Simulation summary

formula & space group & case & functional & remark & result & observed \\
\hline
Hf2B3 & Cmcm & - & DFT (PBEsol) & without LO-TO splitting & highest optical phonon frequency at Γ 791 cm-1 & - \\
LaIrIn$_{4}$ & Pmma, orthorhombic & - & PET-OMAD-S (machine-learned potential) & - & atomic volume 23 Å³/atom & - \\
(100) BaYNO surface & Pca2$_{1}$, orthorhombic & 7.1 Å film & HSE06 hybrid DFT & - & calculated minimum direct band gap 1.791 eV & - \\
hexagonal LiO & P63/mmc & - & DSH & - & calculated largest gap near E$_{F}$ 7.135 eV; calculated energy of the lowest unoccupied state relative to the highest occupied state 7.135 eV & optical gap 3.0 eV (powder, 295 K, UV/Vis diffuse reflectance) \\
monoclinic Nb6C5 & C2/m & Hf substituting for Nb (site 1 of 2), 1 in 18 & BEEF-vdW & - & density of states N(E) averaged over approximately E$_{F}$ ± 0.4 eV 0.339 states/eV per atom & - \\
EuAgCuGe$_{2}$ & F222, orthorhombic & - & MACE-MPA-0 (machine-learned potential) & - & B$_{0}$ 68 GPa & - \\
Sc$_{4}$In$_{2}$AlN$_{7}$ & Cm, monoclinic & neutral In-site vacancy (V$_{\mathrm{In}}$) (site 2 of 2), 42-atom cell, from the pure elements & r2SCAN meta-GGA & - & E$_{form}$ 5.2 eV & - \\
(001) Sc$_{2}$SbSe surface & Pnma, orthorhombic & 13.4 Å film & r2SCAN meta-GGA & - & average nearest-neighbor distance 2.656 angstrom; slab thickness between the outermost nuclei 12.45 angstrom; minimum atomic pair distance r$_{min}$ 2.465 angstrom & - \\
(010) Sr$_{2}$ZnNAs surface & P2$_{1}$/m, monoclinic & 8.0 Å film & PET-MAD-S 1.6 (machine-learned potential) & - & surface energy γ 1.0 J/m^2 & - \\
Hf$_{5}$MoRu$_{4}$ & P4/mmm, tetragonal & - & DFT (PBEsol) & - & heat of formation -0.6 eV/atom & - \\
Ba$_{3}$ZrTi$_{2}$O$_{9}$ & Amm2, orthorhombic & O-site F (F$_{\mathrm{O}}$) (next to 1 Ti), 1 in 18 & HSE06 hybrid DFT & doubtful & total spin moment per cell 0.500 Bohr magnetons; largest single-site spin moment (m$_{max}$) 0.098 Bohr magnetons & - \\
Ti$_{5}$O & C2/c, monoclinic & - & r2SCAN meta-GGA & - & mean interatomic distance between oxygen and its 6 nearest neighbouring atoms 2.073 angstrom & - \\